{"formula": "Si11C", "sg": "Pm, No. 6", "case": "-1% biaxial strain in the (001) plane", "xc": "DFT (PBEsol)", "D(E) averaged from about 0.4 eV below to about 0.4 eV above E_F [states/eV per atom]": 0.077}
{"formula": "Cs2ZrBr3I3", "sg": "R3m, No. 160", "case": "+3% biaxial strain in the (0001) plane", "xc": "r2SCAN meta-GGA", "hole effective mass (harmonic mean over directions) [mₑ]": 0.984, "strain energy E_s [meV/atom]": 3.928, "average in-plane normal stress (+ tensile, − compressive) [GPa]": 0.482}
{"formula": "Sr2GaTaO6", "sg": "Fm-3m", "case": "+2% biaxial strain in the (110) plane", "xc": "DFT (PBEsol)", "strain energy E_s [meV/atom]": 9.546, "average in-plane normal stress (+ tensile, − compressive) [GPa]": 6.282}
{"formula": "NiH2O2", "case": "sheet", "xc": "DFT (PBEsol)", "hole effective mass (harmonic mean over directions) [mₑ]": 1.086, "largest local magnetic moment (spin contribution) [μ_B]": 1.575}
{"formula": "TaNbS5", "sg": "Imma, No. 74", "xc": "DFT (PBE)", "mean atomic volume [Å3/atom]": 24.9}
{"formula": "SrRuO3", "sg": "I4/mcm, No. 140", "case": "-3% biaxial strain in the (001) plane, other dimensions held", "experiment": "SrRuO3 (Pnma): ordered moment 1.4 μB (for Ru, at a low temperature, by neutron diffraction, on a powder)", "xc": "r2SCAN meta-GGA", "D(E) averaged from about 0.2 eV below to about 0.2 eV above E_F [states/eV per atom]": 0.229, "spin polarisation of the electronic states near the Fermi level [%]": -90.20, "largest local magnetic moment (spin contribution) [μ_B]": 1.412, "strain energy E_s [meV/atom]": 32.47, "average in-plane normal stress (+ tensile, − compressive) [GPa]": -14.72}
{"formula": "Mg5HgO6", "sg": "P2/m, No. 10", "xc": "DFT (PBE)", "mean atomic volume [Å3/atom]": 10.6}
{"formula": "ordered Ga0.4Al0.6Sb", "sg": "Imm2, No. 44", "case": "-1.5% biaxial strain in the (100) plane", "xc": "r2SCAN meta-GGA", "average electron effective mass [mₑ]": 0.17}
{"formula": "B2 RuSi", "xc": "RPBE", "Poisson's ratio from the Hill-averaged bulk and shear moduli": 0.317, "polycrystalline longitudinal sound velocity [km s⁻¹]": 6.801, "polycrystalline shear wave velocity [km s⁻¹]": 3.522, "Θ_D (elastic) [K]": 501.5}
{"formula": "NiSnV2O8", "sg": "C2/m", "xc": "PET-OMat-S (machine-learned potential)", "mean atomic volume [Å3/atom]": 13.1}
{"formula": "Bi2FeAlO6", "sg": "P4/mmm, No. 123", "xc": "HSE06 hybrid DFT", "remark": "doubtful", "largest local magnetic moment (spin contribution) [μ_B]": 0.855}
{"formula": "SrBiS2F", "sg": "P4/nmm, No. 129", "xc": "PBE+D3(BJ)", "heat of formation [eV per atom]": -1.92}
{"formula": "α-GeTe", "sg": "R3m", "case": "+1.5% biaxial strain in the (0001) plane", "xc": "DFT (PBE)", "wavenumber of the lowest-lying optical phonon at the Brillouin zone centre (negative if imaginary) [cm⁻¹]": 74.67}
{"formula": "SnHfSi2O8", "sg": "Cm", "xc": "DFT-LDA", "remark": "doubtful: it includes the strain energy of another functional's geometry", "heat of formation [eV per atom]": -2.85}
{"formula": "ordered Al0.5Ga0.5N", "sg": "P3m1, No. 156", "case": "-3% biaxial strain in the (11-20) plane", "xc": "GW (G0W0@PBE)", "calculated direct band gap [eV]": 4.543}
{"formula": "LaB3O6", "sg": "C2", "xc": "MACE-MPA-0 (machine-learned potential)", "wavenumber of the lowest-lying optical phonon at the Brillouin zone centre (negative if imaginary) [cm⁻¹]": 77.58}
{"formula": "VSeTe", "case": "nanosheet", "xc": "r2SCAN meta-GGA", "remark": "doubtful", "E_vac − E_F [eV]": 4.88}
{"formula": "CoIr3Si4", "sg": "Pm", "xc": "DFT (PBE)", "mass density [g/cm3]": 11.31, "avg. NN distance r_NN [Å]": 2.372, "a [Å]": 5.521, "unit-cell edge length b [Å]": 3.157, "c-axis lattice parameter [Å]": 6.302, "∠(a, c) of the conventional cell [deg]": 90.42}
{"formula": "CaHfO3", "sg": "Pm-3m, No. 221", "case": "on the lattice of CaTiO3", "xc": "DFT (PBE)", "calculated direct band gap [eV]": 4.094}
{"formula": "GeSi9", "sg": "I-4", "xc": "GFN1-xTB (tight binding)", "remark": "without LO-TO splitting", "highest phonon wavenumber at q = 0 (without LO–TO splitting) [cm⁻¹]": 441}
{"formula": "YRu3SnSi", "sg": "P-6m2", "case": "+1.2% biaxial strain in the (0001) plane", "xc": "RPBE", "net spin moment [μB per atom]": 0.11}
{"formula": "CoPd", "sg": "Pm-3m, No. 221", "xc": "DFT (PBE)", "mean atomic volume [Å3/atom]": 13.5}
{"formula": "ordered InP0.25Sb0.75", "sg": "P3m1, No. 156", "case": "-0.8% biaxial strain in the (0001) plane", "xc": "vdW-DF2", "mean atomic volume [Å3/atom]": 37.2}
{"formula": "Y2O3", "sg": "R-3c, No. 167", "case": "+0.75% biaxial strain in the (0001) plane", "experiment": "unstrained Y2O3 (Ia-3): band gap 5.5 eV", "xc": "HSE06@PBE", "calculated direct band gap [eV]": 6.044}
{"formula": "Ta2Nb3N5", "sg": "R-3m", "xc": "r2SCAN+D3(BJ)-ATM", "remark": "doubtful: it includes the strain energy of another functional's geometry", "heat of formation [eV per atom]": -1.10}
{"formula": "ZnSiAs2", "sg": "P4/mmm, No. 123", "xc": "vdW-DF", "remark": "doubtful: it relaxed to a cell whose proportions differ from the given one's by over 8%", "mean atomic volume [Å3/atom]": 20.0}
{"formula": "spinel In2CdSe4", "sg": "Fd-3m, No. 227", "case": "on the lattice of Lu2CdSe4", "xc": "DFT (PBEsol)", "avg. NN distance r_NN [Å]": 2.692, "⟨d⟩ from the In site to its 6 NNs [Å]": 2.759}
{"formula": "dhcp Al", "experiment": "Al (Fm-3m): volume 16.41 Å³/atom (diffraction)", "xc": "PET-MAD-S 1.6 (machine-learned potential)", "mean atomic volume [Å3/atom]": 16.0}
{"formula": "LiAuTa2O6", "sg": "R3, No. 146", "xc": "DFT (PBEsol)", "hole effective mass (harmonic mean over directions) [mₑ]": 1.372}
{"formula": "ordered TaS0.5Se1.5", "sg": "Cm, No. 8", "xc": "TPSS", "remark": "doubtful: it includes the strain energy of another functional's geometry", "heat of formation [eV per atom]": -0.87}
{"formula": "w-AlN", "case": "on the lattice of GaN", "experiment": "unstrained AlN (P63mc): shear modulus 131 GPa, Young's modulus 310 GPa (ceramic, 99.8% pure), C13 99 GPa; unstrained AlN (wurtzite, P63mc): C11 402.5 GPa, C12 149 GPa (298 K)", "xc": "DFT (PBE)", "G_H [GPa]": 113.7, "E_VRH [GPa]": 262.7, "single-crystal elastic constant C11 [GPa]": 298.0, "single-crystal elastic constant C12 [GPa]": 61.97, "single-crystal elastic constant C13 [GPa]": 34.69}
{"formula": "SiCO4", "sg": "C2221", "case": "-2.4% uniaxial strain along [001]", "xc": "DFT (PBEsol)", "average electron effective mass [mₑ]": 0.56}